According to BEEF-vdW, orthorhombic PrPt (Pnma, #62) has a lattice constant a of 7.423 Å, a length of lattice vector b of 4.697 Å and a c of 5.814 Å.
At the HSE06+D3 level, hcp cadmium metal shows an aggregate shear modulus of 35.6 GPa, an E (polycrystalline average) of 90.0 GPa, an aggregate Poisson's ratio of 0.266, a C$_{11}$ of 145 GPa, a C$_{12}$ of 42.7 GPa and a C$_{13}$ of 43.4 GPa. As measured, it has a shear modulus of 23.6 GPa (single crystal, Hill average of measured single-crystal constants), a Young's modulus of 50 GPa (hcp), a Poisson's ratio of 0.29 (hcp), a C11 of 121 GPa (hexagonal, single crystal, 293 K, isothermal), a C12 of 39.6 GPa (hcp, single crystal, 298 K) and a C13 of 41 GPa.
At the vdW-DF-cx level, scheelite-type barium tungsten oxide (I4$_1$/a, #88) shows a volume of 17 A^3/atom.
According to G0W0@HSE06, beta-K2SO4-type dibarium silicate (on the r2SCAN structure) has a calculated minimum direct band gap of 7.87 eV.
According to vdW-DF3-opt2, NiWO4 (P2/c) (remark: without LO-TO splitting) has a maximum zone-center phonon frequency (no LO-TO splitting) of 823 cm^-1. Experiment gives it a highest zone-centre phonon of 892 cm⁻¹ (monoclinic wolframite, single crystal, 300 K, polarized Raman scattering).
According to DD-r²SCANH with spin-orbit coupling, Sn2P2S6 (Pc) (on the r2SCAN structure) has a calculated E$_g$ of 3.1 eV.
At the r²SCAN+rVV10, corrected for spin-orbit coupling level, orthorhombic Cs$_2$ZnGe$_3$Te$_8$ (P2$_1$2$_1$2$_1$, #19) shows an E$_f$ of -0.5 eV per atom.
According to r²SCAN+rVV10, chalcopyrite copper indium ditelluride has a longitudinal sound speed c$_l$ of 3.66 km/s, a shear wave velocity of 1.89 km/s and a characteristic Debye temperature Θ of 201 K. Experimentally, it has a longitudinal speed of sound of 3.52 km/s (at room temperature, by ultrasonic pulse-echo, on a polycrystal), a transverse speed of sound of 1.85 km/s (at room temperature, by ultrasonic pulse-echo, on a polycrystal) and a Debye temperature of 195 K (chalcopyrite).
According to DFT-PBE, orthorhombic Mn$_3$B$_4$ (Immm, #71) has a magnetic moment of 0.3 μB/atom.
At the revPBE level, tetragonal Hf$_3$Ge$_2$ (P4/mbm, #127) shows a lattice constant a of 7.198 Å and a c of 3.731 Å. Measurements on Hf3Ge2 (P4/mbm) find a = 7.06, c = 3.72 Å (U3Si2 type).
According to r²SCAN+D4, Ti$_2$AlC MAX phase (P6$_3$/mmc, #194) has a volume of 14 A^3/atom.
According to RPA, D022 VNi$_3$ (on the r2SCAN structure) has an E$_f$ of -0.2 eV per atom.
According to DFT-r2SCAN, cubic Tl$_3$VS$_4$ (thallium vanadium sulfide) (I$\bar{4}$3m, #217) has a volume of 27 A^3/atom. In the lab, Tl3VS4 (I-43m) shows a volume of 26.41 Å³/atom (diffraction).
At the optB86b-vdW level, tetragonal barium molybdate(VI) shows a volume of 17 A^3/atom. As measured, BaMoO4 (I41/a) has a volume of 16.67 Å³/atom (298 K, diffraction).
At the SCAN level, columbite-type calcium metaniobate shows a lattice constant a of 14.964 Å, a length of lattice vector b of 5.743 Å and a c of 5.214 Å. When it is measured, a = 14.94, b = 5.73, c = 5.22 Å (single crystal, single-crystal X-ray photographs, on the paper's own axes).
At the HSEsol level, pyrite-type NiSe2 (Pa-3) shows a lattice constant a of 5.993 Å. In experiments on it, a = 5.96 Å (powder).
At the optB86b-vdW level, InSb (indium(III) antimonide) shows a lattice constant a of 6.570 Å. Experiment gives it a = 6.479 Å (cubic).
According to HSEsol, cubic GdIn$_3$ (Pm$\bar{3}$m, #221) has a spin moment per Gd atom of 7.18 μB.
According to AM05, chalcopyrite silver gallium diselenide has an aggregate shear modulus of 19.7 GPa, an E (polycrystalline average) of 53.0 GPa, an aggregate Poisson's ratio of 0.345, a C$_{11}$ of 76.1 GPa, a C$_{12}$ of 49.3 GPa and a C$_{13}$ of 48.2 GPa. When it is measured, the C11 is 80.1 GPa (inelastic neutron scattering), the C12 is 51.6 GPa (inelastic neutron scattering) and the C13 is 52.6 GPa (inelastic neutron scattering).
At the HSE06+D3 level, orthorhombic Cs$_2$ZnSn$_3$Se$_8$ (P2$_1$2$_1$2$_1$, #19) shows a calculated E$_g$ of 2.0 eV. Experimentally, Cs2ZnSn3Se8 (P212121) has a band gap of 2.12 eV (orthorhombic).
According to r²SCAN+D4, hexagonal PrNi$_5$ (P6/mmm, #191) (remark: 4f moments left out) has a spin moment per Ni atom of 0.49 μB.
At the optB88-vdW level, Heusler Mn2VAl (Fm-3m) shows an E$_f$ of -0.3 eV per atom.
According to DFT (LDA), LaTe3 (Cmcm) has a volume of 30 A^3/atom.
According to revPBE+D3, cubic TmZn (Pm$\bar{3}$m, #221) has a C$_{33}$ of 102 GPa, a C$_{44}$ of 55.9 GPa and a C$_{66}$ of 55.9 GPa. Experiment gives it a C44 of 52.2 GPa (300 K).
At the BLYP level, gillespite (BaFeSi$_4$O$_{10}$) shows a C$_{33}$ of 88.6 GPa, a C$_{44}$ of 15.8 GPa and a C$_{66}$ of 38.3 GPa.
At the DFT-r2SCAN level, orthorhombic FeSO$_4$ (ferrous sulphate) (Pnma, #62) shows a calculated E$_g$ of 1.3 eV.
According to r²SCANh, orthorhombic CeNiC$_2$ (Amm2, #38) has a bulk modulus K of 139 GPa.
At the DFT-PBE level, CdI2-type cobalt dibromide shows a volume of 29 A^3/atom.
According to MS2, rock-salt TiC (Fm-3m) has an E$_f$ of -0.9 eV per atom. As measured, it has a formation enthalpy of -184.5 kJ/mol (298 K).
At the vdW-DF3-opt2 level, monoclinic BeAlSiO$_4$(OH) (P2$_1$/c, #14) shows a lattice constant a of 4.648 Å, a length of lattice vector b of 14.363 Å, a c of 4.800 Å and an angle between the a and c axes of 100.20 degrees. Experiment gives it c = 4.633 Å (euclase, monoclinic, single crystal, 300 K, P21/a setting, single-crystal XRD, on the paper's own axes).
At the rVV10 level, manganese aluminum oxide spinel (Fd$\bar{3}$m, #227) shows a C$_{33}$ of 253 GPa, a C$_{44}$ of 90.9 GPa and a C$_{66}$ of 90.9 GPa. In experiments on it, the C44 is 124.9 GPa (single crystal, Brillouin scattering).
At the r²SCAN+rVV10 level, tetragonal thallium monoselenide (I4/mcm, #140) shows a longitudinal sound speed c$_l$ of 2.48 km/s, a shear wave velocity of 1.36 km/s and a characteristic Debye temperature Θ of 147 K. As measured, it has a Debye temperature of 180 K (tetragonal).